{"formula": "CuTaS3", "sg": "P21/m", "xc": "r2SCAN meta-GGA", "net magnetic moment [μB/atom]": 0.00}
{"formula": "4H-SiC", "sg": "P63mc", "xc": "r2SCAN, on the structure from r2SCANh, of the electrons alone, at long wavelengths", "refractive index in r2SCAN": 2.570, "birefringence in r2SCAN": 0.050, "lab value": "refractive index = 2.712 (4H); SiC (4-layer polytype, P63mc): size of the birefringence = 0.0543 (doped, at 584 nm, interference fringes in a prism)"}
{"formula": "KMn2Se2", "sg": "Fmmm", "xc": "r2SCAN meta-GGA", "formation energy [eV/atom]": -0.94}
{"formula": "K3AcBr6", "sg": "R-3", "xc": "r2SCAN0", "net magnetic moment [μB/atom]": 0.00}
{"formula": "BeF2", "sg": "I-42d", "xc": "DFT (PBE)", "net magnetic moment [μB/atom]": 0.00}
{"formula": "Li8Fe3Pd9", "sg": "R-3m", "xc": "r2SCAN meta-GGA", "remark": "the magnetic order is undecided", "net magnetic moment [μB/atom]": 0.46}
{"formula": "LaNiSb", "sg": "P63/mmc", "case": "non-spin-polarized", "xc": "r2SCAN meta-GGA", "bulk modulus [GPa]": 87}
{"formula": "CsCa2Cl5", "sg": "I4/mcm", "xc": "r2SCAN+rVV10", "density [g/cm³]": 2.96, "energy above competing phases [meV/atom]": 40, "cohesive energy [eV/atom]": 4.17}
{"formula": "Cs2TiTe3", "sg": "C2/m", "xc": "DFT (PBE)", "volume [Å³/atom]": 48.8}
{"formula": "AgBiTe2", "sg": "R-3m", "case": "start: HSE06", "xc": "GW (G0W0@HSE06)", "computed band gap [eV]": 0.29, "lab value": "AgBiTe2 (rocksalt (B1), Fm-3m): band gap = 0.3 eV"}
{"formula": "Hg2BrCl", "sg": "P213", "xc": "HSE06 hybrid DFT", "computed least direct gap [eV]": 3.43}
{"formula": "SrMnF6", "sg": "R-3m", "xc": "r2SCAN+U", "computed band gap once filled with Li [eV]": 1.83}